Cu2SiS3 [Fdd2], (010) surface, 16.5 Å film
functional: HSE12s
ionisation energy: 6.15 eV

alpha-sodium metavanadate(001) surface [C2/c, #15], 11.1 Å thick
functional: HSE06 hybrid DFT
surface formation energy: 0.45 J/m2

Ta3Pd7Au2 [I4/mmm], Nb substituting for Ta (next to 12 Pd), 1 in 6
functional: HSE06 hybrid DFT
electronic DOS in a window of about ±0.4 eV centered on the Fermi energy: 0.383 states/eV per atom

monoclinic Sn2Ti5 [C2/m, #12]
functional: DFT (PBEsol)
electronic DOS in a window of about ±0.4 eV centered on the Fermi energy: 1.154 states/eV per atom

tetragonal Ti2W [I4/mmm, #139], neutral W vacancy, Ti-rich environment, 27 atoms per supercell
functional: HSE06 hybrid DFT
remark: doubtful: it includes the strain energy of another functional's geometry
defect formation energy: 2.46 eV

rhombohedral AuPd8Sn6(0001) surface [R-3, #148], 10.9 Å thick
functional: HSE12s
work function φ: 4.54 eV

CoPt2 [Cmcm]
functional: PBEsol+SOC
magnetization M: 0.80 Bohr magnetons per atom

trigonal Cd5HgS4Se2 [P3m1, #156], substitutional Bi on the Hg site, 1-in-4 replacement
functional: r2SCAN meta-GGA
calculated largest gap near EF: 1.123 eV
calculated ε(lowest unoccupied) − ε(highest occupied): 0.000 eV

wolframite-type ScNbO4 [P2/c], V substituting for Nb, 12.5% V
functional: DD-PBE0
calculated largest gap near EF: 4.622 eV
calculated ε(lowest unoccupied) − ε(highest occupied): 4.622 eV
measured: undoped ScNbO4 (monoclinic wolframite-type, P2/c): band gap 4.8 eV (powder, UV-vis diffuse reflectance)

Ti2FeIr2PdZnGa [I212121]
functional: r2SCAN meta-GGA
ρ: 11.62 g/cc
avg. NN distance rNN: 2.597 angstrom
lattice parameter a: 5.859 angstrom
lattice parameter b: 5.860 angstrom
c: 12.95 angstrom
mean bond length at the Zn site for 14-fold coordination: 2.803 angstrom

WMo2CrC4 [Pmm2]
functional: vdW-DF-C09
electronic DOS in a window of about ±0.4 eV centered on the Fermi energy: 0.250 states/eV per atom

BaCaSn [Pnma]
functional: PET-OMat-S (machine-learned potential)
V/N: 38.5 Å3/atom